Simulation summary

| compound | space group | system | lab value | functional | remark | result |
|---|---|---|---|---|---|---|
| ZrO2 | P42/nmc | - | band gap 5.8 eV (tetragonal) | DD-RSH-CAM with spin-orbit coupling | - | computed electronic band gap 6.6 eV |
| CaAs2O6 | P-31m, trigonal | temperature: 1600 | - | PET-MAD, by classical dynamics | - | mean CLTE, 300 K to 1600 K (MD, universal potential) 10.5 ppm/°C |
| HgCu2SiSeS3 | Cm, monoclinic | - | - | HSE06 | - | magnetic moment per atom 0.0 Bohr magnetons per atom |
| ScSi (scandium monosilicide) | Pnma, orthorhombic | - | ScSi (Cmcm): density 3.363 g/cm³ (X-ray) | r2SCAN | - | density 3.36 g cm⁻³; decomposition energy ΔEd (compound minus competing phases) 6 meV/atom; E_coh 5.21 eV/atom; N(EF) 0.45 per eV per atom |
| ZB indium(III) phosphide | - | - | - | full matrix elements in PBEsol, on HSE06's bands | - | hole mobility μh (full matrix elements) 220 cm²/Vs |
| Cs2SiH6 | Fm-3m, cubic | - | - | HSE06 | - | magnetic moment per atom 0.0 Bohr magnetons per atom |
| Bi3O2S3 | C2/m, monoclinic | wavelength: 980, thickness: 1500, diameter: 20, bias: 2, gap: HSE06, bands: hse06 | - | a photodiode's simulation (drift-diffusion, with HSE06's gap and carriers and r2SCAN's spectrum) | - | PD bandwidth 3.26 GHz; photodiode quantum efficiency (QE) at 980 nm 99 %; bandwidth-efficiency product (BEP) 3.24 GHz; saturation photocurrent density 2255.9 A/cm² |
| BePbGeO4 | Cm, monoclinic | - | - | r2SCAN | - | density 6.18 g cm⁻³; decomposition energy ΔEd (compound minus competing phases) 19 meV/atom; E_coh 5.13 eV/atom |
| In4Te3 (tetraindium tritelluride) | Pnnm, orthorhombic | - | volume 31.62 Å³/atom (diffraction) | r2SCAN+rVV10 | - | V/N 32 Å³/atom |
| ZnCo4 | I4/m, tetragonal | - | - | r2SCAN | - | largest atom-resolved magnetic moment 1.86 μ_B; spontaneous magnetization 1.44 T; abs(P(EF)) 54 %; FM stabilisation energy against the most favourable competing order 160 meV per magnetic atom |
| BiMg3Sb | P3m1, trigonal | - | - | r2SCAN | - | magnetic moment per atom 0.0 Bohr magnetons per atom |
| GaZn2AgS4 | I-42m, tetragonal | - | - | AMSET without the carriers' screening of phonons (r2SCAN's bands fitted to HSE06's, with spin-orbit coupling) | - | ratio of POP to total scattering rate for holes in the pristine crystal at T = 600 K 94 %; p-type power factor anisotropy at 600 K (AMSET, best-axis peak over worst-axis value at the same doping) 1.2; peak thermoelectric power factor (PF) for holes along the most favorable axis calculated with AMSET at 600 K 12.2 μW/(cm K²); p-type conductivity at p = 10¹⁹ cm⁻³ and 600 K (AMSET) 8 S/cm; AMSET-calculated mobility at 600 K for a hole concentration of 10¹⁹ cm⁻³ 5 cm²/Vs |
| FeNbO4 (iron orthoniobate) | C2/m, monoclinic | - | - | r2SCAN+U | - | formation enthalpy -2.5 eV/atom |
| Ho2C2Te | C2/m | temperature: 300, grain: 1 | - | Boltzmann equation in r2SCAN | - | r2SCAN BTE mode-averaged phonon linewidth normalized by frequency at room temperature 1.56 %; fractional contribution of intermode tunnelling to κph at room temperature from the phonon Boltzmann equation in r2SCAN 1.00 % |
| (010)-oriented MgLuRbS3 surface | Cmcm, orthorhombic | - | - | r2SCAN | - | surface energy per unit area 0.3 J m⁻² |
| (11-1)-oriented GePN3 surface | P2_1, monoclinic | - | - | r2SCAN | may be polar | surface energy per unit area 1.8 J m⁻² |